CaCdPb (space group P$\bar{6}$2m) | DFT (r2SCAN) | total magnetic moment per atom 0.00 μB per atom
Ca$_5$MgPb$_3$ (space group P3m1) | DFT (r2SCAN) | density 4.49 g cm⁻³ | cohesion energy 2.90 eV atom⁻¹
Ba$_2$GdBiO$_6$ (space group P2$_1$/c) | DFT (PBE) | calculated min. direct gap 1.91 eV
K$_2$ReI$_6$ (space group Fm$\bar{3}$m) | r2SCAN+rVV10 | atomic volume 38.9 A^3/atom; vs experiment: K2ReI6 (Pc): volume = 38.75 Å³/atom (295 K, diffraction)
Mg$_4$Zr$_5$Ni$_6$ (space group Amm2) | DFT (r2SCAN) | density 5.89 g cm⁻³ | ΔE vs. competing phases 37 meV atom⁻¹ | cohesion energy 4.52 eV atom⁻¹ | total density of states (TDOS) at E$_F$ 0.74 per eV per atom
Sc6MnBi2 (space group P-62m) | DFT (r2SCAN) | atomic volume 23.8 A^3/atom
CaPd$_2$Zn$_3$ (space group P6/mmm) | DFT (r2SCAN) | total magnetic moment per atom 0.00 μB per atom
Li$_4$TeO$_5$ (space group P$\bar{1}$) | DFT (r2SCAN) | ΔE for O$_2$ release 4.01 eV per molecule | weight fraction released as O$_2$ in the first step 3.4 %
CdTi(BO3)2 (space group R-3) | DFT (r2SCAN) | E$_f$ -2.59 eV atom⁻¹
NbCuSi2 (space group P4/nmm) | DFT (r2SCAN) | E$_f$ -0.45 eV atom⁻¹
Cs$_3$As$_2$Br$_3$F$_6$ (space group P321) | r2SCAN+rVV10 | total magnetic moment per atom 0.00 μB per atom
U$_2$NiSi$_3$ (space group P6/mmm) | DFT (r2SCAN) | magnetovolume expansion 6.87 % | unit-cell deformation Σ$_M$ between spin-polarised and non-spin-polarised structures 1.64 %